{"formula": "InAsS", "sg": "P21/m", "case": "+2.4% uniaxial strain along [100]", "xc": "BEEF-vdW", "volume [Å³/atom]": 25}
{"formula": "BaMgOPo", "sg": "P63mc", "xc": "HSE", "calculated band gap [eV]": 2.5}
{"formula": "Sr2CAs2ClBr", "sg": "Cm", "case": "-1.5% uniaxial strain along [010], other dimensions held", "xc": "GGA-PBEsol", "calculated band gap [eV]": 1.0}
{"formula": "CsNaTe (cesium sodium telluride)", "sg": "P-6m2", "xc": "HSE", "elastic Debye temperature [K]": 136.0}
{"formula": "Ta-W-Mo compound TaW2Mo2", "sg": "I4/mmm", "xc": "HSE", "remark": "doubtful: it includes the strain energy of another functional's geometry", "formation energy [eV/atom]": -0.1}
{"formula": "IrRh2Te3S6", "sg": "C2/m", "xc": "r²SCAN", "transverse speed of sound in a polycrystal [km/s]": 1.410, "elastic Debye temperature [K]": 172.4}
{"formula": "Cu2ZnPbSe4 (copper zinc lead selenide)", "sg": "I-4", "case": "pressure: 6 GPa", "xc": "r²SCAN", "remark": "without LO-TO splitting", "highest zone-center phonon [cm-1]": 239}
{"formula": "C16 Zr2Ni", "sg": "I4/mcm", "case": "+1.5% uniaxial strain along [110]", "xc": "r²SCAN", "volume [Å³/atom]": 18, "experiment": "unstrained Zr2Ni (I4/mcm): volume = 18.47 Å³/atom (diffraction)"}
{"formula": "GaAl3N4 (gallium aluminum nitride)", "sg": "P-4m2", "case": "(001) biaxial strain, ε∥ = -3.6%, ε⊥ = 0", "xc": "HSE06+BSE", "refractive index at 589 nm with excitons": 2.216}
{"formula": "β-MoB", "sg": "Cmcm", "case": "-0.8% biaxial strain in the (001) plane", "xc": "HSE", "density of states within about 0.2 eV of the Fermi level [states/eV per atom]": 0.331, "mean Fermi velocity [10⁵ m/s]": 7.622, "energy relative to the unstrained cell [meV/atom]": 2.793, "mean in-plane stress, positive in tension [GPa]": -5.722}
{"formula": "CaAgSbO4", "sg": "I-4", "xc": "vdW-DF-cx", "remark": "doubtful: it relaxed to a cell whose proportions differ from the given one's by over 8%", "formation energy [eV/atom]": -1.4}
{"formula": "RbPt2Se3 (rubidium platinum selenide)", "sg": "R-3m", "xc": "Hartree-Fock", "remark": "doubtful: it relaxed to a cell whose proportions differ from the given one's by over 8%", "volume [Å³/atom]": 30}
{"formula": "Ba2AlO3Br", "sg": "P4/nmm", "xc": "GAM", "remark": "doubtful: it includes the strain energy of another functional's geometry", "formation energy [eV/atom]": -2.2}
{"formula": "HfPtSi (hafnium platinum silicide)", "sg": "F-43m", "xc": "GGA-PBEsol", "electron effective mass [m_e]": 1.05}
{"formula": "MgHgZnSe3", "sg": "P3m1", "case": "-3% biaxial strain in the (11-20) plane", "xc": "GGA-PBEsol", "energy relative to the unstrained cell [meV/atom]": 11.59, "mean in-plane stress, positive in tension [GPa]": -2.356}
{"formula": "La3As2Se", "sg": "Immm", "xc": "HSE", "volume [Å³/atom]": 29}